formula & symmetry & system & experiment & theory & remark & ω_max(Γ) [1/cm] \\
\hline
D022 TaAl3 & - & sheared by +1.5% between the [100] and [001] axes & - & HSE06 & without LO-TO splitting & 364 \\
cubic Ba-Ti-Ir-Ga compound BaTiIrGa & F-43m & - & - & PBEsol & without LO-TO splitting & 178 \\
tetragonal ruthenium zinc phosphide Ru2ZnP & P4/mmm & - & - & vdW-DF2 & without LO-TO splitting & 257 \\
tetragonal La-Zn-In compound La4ZnIn & P4/mmm & - & - & PET-MAD-S 1.6 (machine-learned potential) & without LO-TO splitting & 116 \\
NaBC & P63/mmc & - & - & LDA & without LO-TO splitting & 1093 \\
monoclinic sodium indium gallium iodide NaIn2GaI4 & P2/m & +1.5% [001] uniaxial strain & - & PBEsol & without LO-TO splitting & 130 \\
trigonal Cd-Ga compound Cd3Ga2 & P-3m1 & - & - & HSE06 & without LO-TO splitting & 137 \\
trigonal Cu-Ir-Sn compound Cu3Ir4Sn2 & P-3m1 & - & - & r2SCAN & without LO-TO splitting & 209 \\
hexagonal Nb-Au compound NbAu2 & P6/mmm & P = 8 GPa & - & r2SCAN & without LO-TO splitting & 185 \\
TaPd2 & Immm & +1.2% biaxial strain in the (001) plane & - & PET-OMat-S (machine-learned potential) & without LO-TO splitting & 199 \\
Pb2SSe & R-3m & - & - & PET-OMAD-S (machine-learned potential) & without LO-TO splitting & 179 \\
tetragonal Ca-Zr-Ga compound CaZrGa & P4/nmm & - & - & HSE06 & without LO-TO splitting & 219 \\
orthorhombic WSi3C4 & Amm2 & - & - & PBEsol & without LO-TO splitting & 799 \\
orthorhombic gold arsenide AuAs & Cmcm & using the AuSb cell parameters & - & PET-OMAD-S (machine-learned potential) & doubtful: it relaxed to a cell whose proportions differ from the given one's by over 8%; without LO-TO splitting & 179 \\
LaCuO3 & R-3c & +1.2% uniaxial strain along [11-20] & - & r2SCAN & without LO-TO splitting & 588 \\
rhombohedral aluminum silicide Al6Si5 & R-3c & - & - & HSE06 & without LO-TO splitting & 440 \\
rhombohedral nickel boride NiB4 & R-3m & (0001) plane strained biaxially by +2%, remaining dimensions unchanged & - & PBEsol & without LO-TO splitting & 926 \\
LiLa2AuO2Se2 & P-4m2 & - & - & r2SCAN & without LO-TO splitting & 440 \\
trigonal manganese nitride Mn6N & P-31m & - & - & PBEsol & without LO-TO splitting & 688 \\
Ca2Zr3O8 & C2/m & - & - & PBE0 & without LO-TO splitting & 655 \\
orthorhombic Ni-Cu-Al compound Ni2CuAl & Pmmm & - & - & MACE-MPA-0 (machine-learned potential) & without LO-TO splitting & 294 \\
SiSTe & R-3m & - & - & HSE06+D3(BJ) & without LO-TO splitting & 449 \\
monoclinic Hg2Zn2STe2Se & Pm & - & - & PET-OMAD-S (machine-learned potential) & without LO-TO splitting & 276 \\
trigonal SrSbBiO6 & P312 & +3% [11-20] uniaxial strain & - & r2SCAN & without LO-TO splitting & 637 \\
Fe3Ge & Pm-3m & - & - & LDA & without LO-TO splitting & 293 \\
Ca4AsSeSCl & I-4m2 & +1% uniaxial strain along [100] & - & r2SCAN & without LO-TO splitting & 230 \\
orthorhombic Ba-Au-Cu compound Ba2AuCu & Amm2 & - & - & PBEsol & without LO-TO splitting & 123 \\
D022-Mn3Ga & - & uniaxially strained by +2% along [001], zero transverse strain & - & PBEsol & without LO-TO splitting & 265 \\
orthorhombic indium gallium phosphide InGaP2 & Cmmm & P = 1.5 GPa & InGaP2 (alloy, F-43m) at ambient pressure: highest zone-centre phonon = 372 cm⁻¹ (infrared transmission) & N12 & without LO-TO splitting & 397 \\
tetragonal Cs2Cd2F4BrCl & I4mm & - & - & PBEsol & without LO-TO splitting & 402 \\
trigonal Ta2TiSi3C6 & P3m1 & sheared by +1.2% between the [0001] and [11-20] axes & - & PBEsol & without LO-TO splitting & 769 \\
MgSn5 & P-62m & +2.25% uniaxial strain along [0001], other dimensions held & - & PBEsol & without LO-TO splitting & 144 \\